DFT results

We ran DFT (r2SCAN) on SrPtCd (Pnma) and found that its enthalpy of formation is -0.75 eV per atom. When CsNa2BP2 (I4/mmm) (gap: HSE06, wavelength: 589, thickness: 500) is calculated with r2SCAN with independent particles and HSE06's gap, the high-frequency dielectric constant ε∞ in the independent-particle approximation is 4.90. We ran hybrid DFT (HSE06) on ScAl3C3 (R3m, #160) and found that its calculated band gap is 1.29 eV. We ran DFT (r2SCAN) on OsBe2 (P-62m) and found that its atomic volume is 9.6 Å³/atom. When Ca(N3)2 (Fddd) is calculated with DFT-PBE, the calculated band gap is 3.43 eV. When Ni5CuGa2 (R-3m, #166) is calculated with DFT (r2SCAN), the enthalpy of formation is -0.23 eV per atom. When LiZnPS4 (I-4, #82) is calculated with DFT (r2SCAN), the bulk elastic modulus is 34 GPa. We ran r2SCAN with spin-orbit coupling on TlGa4AsP4 (I-4, #82) and found that its ΔSO (r2SCAN+SOC) is 0.174 eV, its VB-edge spin splitting Δv from r2SCAN is 0.000 meV, its r2SCAN-calculated Rashba SOC parameter α of the VB edge is 0.06 eV Å, its proportion of spin along one axis at the top of the valence band (r2SCAN meta-GGA) is 50 % and its r2SCAN overall share of valence-band-edge spins along a single axis is 50 %. When PbBi2S4 (C2/m, #12) is calculated with DFT (r2SCAN), the r2SCAN high-frequency relative permittivity is 12.27. When CsCu2IBr2 (Cmcm, #63) is calculated with DFT (r2SCAN), the magnetic moment is 0.00 μB per atom. We ran r2SCAN+rVV10 on NaNi2CoO6 (C2/m, #12) and found that its atomic volume is 9.7 Å³/atom. When AcNb4O6 (P4/mmm, #123) is calculated with DFT (r2SCAN), the mass per unit volume is 8.11 g cm⁻³, the cohesive energy (E_coh) is 6.89 eV per atom and the density of states at the Fermi level is 0.34 per eV per atom. As measured, Ba(BF4)2 (C2/m) has a volume of 12.61 Å³/atom (200 K, diffraction). We ran DFT (r2SCAN) on Ba(BF4)2 (C2/m, #12) and found that its atomic volume is 12.6 Å³/atom. We ran r2SCAN+U on CoMnO4 (C2/c, #15) and found that its largest atomic magnetic moment is 2.64 μ_B, its magnetization is 0.00 T and its energy of the lowest non-ferromagnetic order relative to the ferromagnetic state is -5 meV per magnetic atom. We ran DFT (r2SCAN) on NaSr3RuO6 (R-3c, #167) and found that its mass per unit volume is 5.20 g cm⁻³, its E_hull (compound itself excluded from the hull) is -86 meV/atom and its cohesive energy (E_coh) is 5.14 eV per atom. We ran DFT (r2SCAN) on FeCoNiGe (F-43m, #216) and found that its magnetic moment is 0.00 μB per atom. When NbOsSi (Pnma) is calculated with DFT (r2SCAN), the mass per unit volume is 11.55 g cm⁻³, the E_hull (compound itself excluded from the hull) is -138 meV/atom, the cohesive energy (E_coh) is 7.04 eV per atom and the density of states at the Fermi level is 0.64 per eV per atom. When SrTh2I6 (C2/m, #12) is calculated with r2SCAN with spin-orbit coupling, the r²SCAN band gap including spin–orbit coupling is 0.48 eV. When MgAl2Te4 (I-42m) is calculated with HSEsol, the calculated band gap is 2.26 eV. We ran DFT (r2SCAN) on ThIrSi (I4_1md, #109) and found that its magnetic moment is 0.00 μB per atom. When GdNiPb (Pnma, #62) is calculated with DFT (r2SCAN), the largest atomic magnetic moment is 7.11 μ_B, the magnetization is 0.00 T, the unsigned degree of spin polarisation at EF is 0.0 % and the energy of the lowest non-ferromagnetic order relative to the ferromagnetic state is -7 meV per magnetic atom. We ran DFT (r2SCAN) on perovskite GdRhO3 and found that its enthalpy of formation is -2.38 eV per atom. Experiment gives PbI2 (P63mc) a volume of 41.84 Å³/atom (diffraction). When 4H-PbI2 is calculated with optB86b-vdW, the atomic volume is 42.3 Å³/atom. We ran r2SCAN+U on Tl2NiPdF6 (P4/mmm, #123) and found that its enthalpy of formation is -1.93 eV per atom. We ran r2SCAN+rVV10 on AuVCl6 (P-1, #2) and found that its largest atomic magnetic moment is 1.03 μ_B, its magnetization is 0.00 T and its energy of the lowest non-ferromagnetic order relative to the ferromagnetic state is -300 meV per magnetic atom. When Gd3Ni3Bi4 (I-43d, #220) is calculated with DFT (r2SCAN), the atomic volume is 22.9 Å³/atom. We ran r2SCAN+rVV10 on CsTaN2Br6 (I-4m2) and found that its mass per unit volume is 4.49 g cm⁻³, its E_hull (compound itself excluded from the hull) is 12 meV/atom and its cohesive energy (E_coh) is 3.85 eV per atom. When ScCrF5 (C2/c, #15) is calculated with r2SCAN+U+rVV10, the enthalpy of formation is -3.56 eV per atom. We ran r2SCANh on Sr3PbH2 (Cmcm, #63) and found that its atomic volume is 27.5 Å³/atom. When Ti2AsSe2 (R-3m) is calculated with r2SCAN+rVV10, the atomic volume is 20.1 Å³/atom. We ran hybrid DFT (HSE06) on La3AgSiS7 (P6_3, #173) and found that its calculated smallest direct gap is 2.93 eV, its mass per unit volume is 4.68 g cm⁻³ and its E_hull (compound itself excluded from the hull) is -30 meV/atom. We ran a learned potential, on a structure that the potential relaxed and DFT didn't on NaLa3Fe4O12 (Im-3, #204) and found that its volume after relaxation with a machine-learning interatomic potential instead of DFT is 11.42 Å³/atom, its MLIP formation energy (MLIP-relaxed structure, no DFT relaxation) is -2.500 eV per atom and its MLIP energy above competing phases (MLIP-relaxed structure, no DFT relaxation) is 26 meV/atom.